{"formula": "W2MoO9", "sg": "#164", "xc": "DFT-PBE", "volume [Å³ per atom]": 14.0}
{"formula": "fcc gold", "xc": "DFT-PBE", "volume [Å³ per atom]": 17.9, "experiment": "volume 16.88 Å³/atom (293 K, diffraction)"}
{"formula": "Pb6SeTe5", "sg": "P2/m", "xc": "DFT-r2SCAN", "volume [Å³ per atom]": 34.0}
{"formula": "In8P7As", "sg": "#146", "xc": "DFT-PBEsol", "volume [Å³ per atom]": 23.3}
{"formula": "HfW2N3", "sg": "#164", "xc": "MACE-MPA-0 (machine-learned potential)", "remark": "doubtful: it relaxed to a cell whose proportions differ from the given one's by over 8%", "volume [Å³ per atom]": 11.0}
{"formula": "PAsO4", "sg": "#63", "xc": "DFT-PBE", "volume [Å³ per atom]": 12.6, "experiment": "PAsO4 (Pnma): volume 12.71 Å³/atom (diffraction)"}
{"formula": "LaVSn2O7", "sg": "#67", "xc": "PBE+U", "volume [Å³ per atom]": 13.4}
{"formula": "KCa4AsO3", "sg": "P-6m2", "case": "-1% biaxial strain in the (10-10) plane", "xc": "DFT-PBE", "volume [Å³ per atom]": 24.2}
{"formula": "GaSe", "sg": "C2/m", "xc": "r²SCAN+D3(BJ)", "remark": "doubtful", "volume [Å³ per atom]": 25.1, "experiment": "GaSe (P63/mmc): volume 24.13 Å³/atom (diffraction)"}
{"formula": "BiSbSe3", "sg": "C2/m", "xc": "PET-OMat-S+D3(BJ) (machine-learned potential)", "volume [Å³ per atom]": 27.4}
{"formula": "BaSr3F8", "sg": "R-3m", "case": "+0.5% biaxial strain in the (0001) plane", "xc": "DFT-PBEsol", "volume [Å³ per atom]": 17.0}
{"formula": "Ca2Sn (dicalcium stannide)", "sg": "#194", "xc": "DFT-PBE", "volume [Å³ per atom]": 30.6}